Simulation summary

According to GGA-PBEsol, ScRbS₂ in R3̄m has a Voigt–Reuss–Hill shear modulus of 32.43 GPa, a polycrystalline Young's modulus (Hill) of 80.54 GPa, a single-crystal elastic constant C11 of 96.60 GPa, a single-crystal elastic constant C12 of 27.49 GPa and a single-crystal elastic constant C13 of 29.10 GPa.
According to GGA-PBEsol, Re (rhenium) in Fm3̄m has a theoretical density of 21.17 g/cm^3, an average nearest-neighbor distance of 2.744 Å, an a-axis length of 3.880 Å and a shortest distance between rhenium and a neighbouring atom of 2.744 Å. When Re (P63/mmc) is measured, the density is 21.03 g/cm³ (293 K).
At the GGA-PBEsol level, Ba2ZnWO6 in Fm-3m (remark: without LO-TO splitting) shows a highest Γ-point phonon frequency of 810 1/cm. In the lab, Ba2ZnWO6 (Fm-3m) shows a highest zone-centre phonon of 822 cm⁻¹ (powder, Raman).
According to GGA-PBEsol, NaCl-type calcium selenide (+2.25% uniaxial strain along [001], other dimensions held) has a calculated direct band gap of 2.831 eV. In experiments on unstrained CaSe (NaCl structure, Fm-3m), the smallest direct gap is 4.9 eV (2 K, at X).
At the optB88-vdW level, cubic perovskite cesium cadmium fluoride in Pm3̄m shows a conduction-band effective mass of 0.41 mₑ.
At the PBE0 level, B2AsSb in P-4m2 (at 8 GPa) shows a calculated E_gap of 2.0 eV.
At the r²SCAN level, NiAs-type titanium arsenide shows a cell volume per atom of 18 Å^3/atom.
At the GGA-PBEsol level, AlGa₂P₂Sb in P3m1 shows a bulk elastic modulus of 70 GPa.
At the PET-OMAD-S (machine-learned potential) level, TaSiC₂ in P4̄m2 shows a cell volume per atom of 12 Å^3/atom.
According to PET-OMAD-S (machine-learned potential), pyrite-type ruthenium diselenide (at 6 GPa) has a longitudinal sound speed in the polycrystalline material of 6.104 km s⁻¹, a transverse sound velocity v_t of the polycrystalline aggregate of 3.566 km s⁻¹ and a Debye characteristic temperature from elastic data of 461.6 K.
At the BLYP level, scheelite-type zirconium orthosilicate shows a calculated E_gap of 4.0 eV. As measured, ZrSiO4 (I41/amd) has a band gap of 7.1 eV (estimate from synchrotron-excited luminescence spectra).
At the r²SCAN level, Mg3Sn2S2 in R-3m (remark: without LO-TO splitting) shows a highest Γ-point phonon frequency of 378 1/cm.